With BLYP, we obtain for rhombohedral Al3NiPt2 in R3m, No. 160 (remark: doubtful: it includes the strain energy of another functional's geometry) an E_f of -0.84 eV/atom.
With PBE0, we obtain for MgZn3O4 in P3m1 (+2.25% uniaxial strain along [0001], other dimensions held) a calculated bandgap of 3.53 eV. Experiment gives Mg0.25Zn0.75O (alloy, wurtzite, P63mc) a band gap of 3.8 eV (film, 300 K, optical absorption).
Calculations on tetragonal AuMg5 in P4/mmm, No. 123 (on the lattice of Mg5Ni) with WC yield a calculated bandgap of 0.00 eV.
With SOGGA11-X, we obtain for monoclinic GeNb2O8Sr in C2/m, No. 12 (-2% biaxial strain in the (001) plane) a calculated minimum direct band gap of 8.142 eV.
With PBEsol, we obtain for stannite Cu2HgSiTe4 in I-42m, No. 121 an elastic stiffness c44 of 31.43 GPa, a Poisson's ratio ν_H in the Hill approximation of 0.324, a longitudinal acoustic velocity (polycrystalline average) of 3.624 km/s, a transverse sound velocity v_t of the polycrystalline aggregate of 1.851 km/s and an elastic-constant Debye temperature T_D of 204.8 K.
Calculations on trigonal AgCuF6 in P312, No. 149 (+1.2% shear strain between [11-20] and [1-100]) with PET-OMat-S (machine-learned potential) yield a total energy per atom referenced to zero strain of 0.132 meV/atom and a shear stress τ of 0.283 GPa.
Calculations on orthorhombic strontium dioxide in Cmcm, No. 63 (-1% uniaxial strain along [100]) with GAM yield a cell volume per atom of 17.9 A^3/atom. Measurements on unstrained SrO2 (I4/mmm) find a volume of 13.76 Å³/atom (diffraction).
With r2SCAN, we obtain for Ca2Co2BSi in Immm (-2% biaxial strain in the (100) plane) an electronic density of states near the Fermi level (within about 0.2 eV) of 0.457 states/eV per atom and a mean in-plane stress σ_∥ (positive = tensile) of -3.163 GPa.
With r2SCAN, we obtain for cubic InPd in Pm-3m, No. 221 (+1.6% uniaxial strain along [110]) (remark: without LO-TO splitting) a maximum zone-center phonon frequency (no LO-TO splitting) of 146 cm^-1.
Calculations on tetragonal AgAu3Sc2 in P4mm, No. 99 with r2SCAN yield a cell volume per atom of 18.4 A^3/atom.
Calculations on rhombohedral Al2As3BiIn2 in R3m, No. 160 with MS1 yield a calculated bandgap of 0.00 eV.
With r2SCAN+SOC, we obtain for trigonal HfN4Nb2Ru in P3m1, No. 156 an E_f of -0.83 eV/atom.